Calculated properties

LDA predicts that NbO2 in I41/amd has a theoretical Eg of 0.00 eV. As measured, NbO2 (I41/a) has a band gap of 0.88 eV.
QSGW predicts that ScNbO₄ in C2/c has a theoretical Eg of 6.07 eV. Measurements on ScNbO4 (monoclinic wolframite-type, P2/c) find a band gap of 4.8 eV (powder, UV-vis diffuse reflectance).
HSE predicts that C4H7I2NTe2 in Cc (+3.6% uniaxial strain along [001]) has a theoretical Eg of 2.76 eV.
r²SCAN predicts that Ga4NP3 in P3m1 (+1% uniaxial strain along [1-100]) has a theoretical Eg of 0.00 eV.
HSEsol+SOC predicts that Zr3PdNiCuAl3 in P-6 has a theoretical Eg of 0.00 eV.
HSEsol predicts that Mn2Co3NiAu2N in Fmm2 has a theoretical Eg of 0.00 eV.
r²SCAN predicts that LaGaAsBi in C222₁ (pressure: 0.5 GPa) has a theoretical Eg of 0.00 eV.
WC+SOC predicts that Sc3Zn in Pm-3m has a theoretical Eg of 0.00 eV.
rMS-RPBEl predicts that Zr₂Ag₂Mg₃Sn in Fmmm (lattice fixed to that of Zr₂Ag₂In₃Sn) has a theoretical Eg of 0.00 eV.
HSE gives FeGe₂F₆ in P-1 a theoretical Eg of 3.46 eV.
r²SCAN-L gives Ba₂TiTaO₆ in Fm-3m (pressure: 3 GPa) a theoretical Eg of 0.00 eV.
rSCAN predicts that Mn3CoIn4 in P4/mmm has a theoretical Eg of 0.00 eV.
r²SCAN+D4 gives Mg₄ZnSeTe₄ in Cm (+2.25% equibiaxial strain in (001)) a theoretical Eg of 2.47 eV.
WC predicts that FePt₅ in P4/mmm has a theoretical Eg of 0.00 eV.
PBEsol+DMFT gives RuIn₃ in P4₂/mnm a theoretical Eg of 0.30 eV.
PBE0@PBE gives PbSb2O6 in P-31m a theoretical Eg of 4.02 eV. In experiments on it, the band gap is 3.54 eV (powder, UV-vis diffuse reflectance).
HSE06@PBE predicts that hexagonal K₃Bi in P6₃/mmc (pressure: 2 GPa) has a theoretical Eg of 0.81 eV.
LDA (VWN) gives Fe₂RuNi₂Cu in C2 (parallel spin configuration) a theoretical Eg of 0.00 eV.
HSE gives MgHg₃Se₄ in Pc a theoretical Eg of 0.62 eV.
HSE gives LuNi₅ in P6/mmm ([0001] axis strained uniaxially by +2%) a theoretical Eg of 0.00 eV.
LDA predicts that SrMoFeP2 in I-4m2 (spins parallel) has a theoretical Eg of 0.00 eV.
HSE06+D3 predicts that C₂₈H₁₈P₆ in P-1 has a theoretical Eg of 1.89 eV.
evGW0@r²SCAN predicts that GeI₃ in R-3 (-1.5% equibiaxial strain in (10-10)) has a theoretical Eg of 4.09 eV.
r²SCAN gives MgCr₃VSe₈ in R3m (lattice fixed to that of MgCr₃VS₈) a theoretical Eg of 0.34 eV.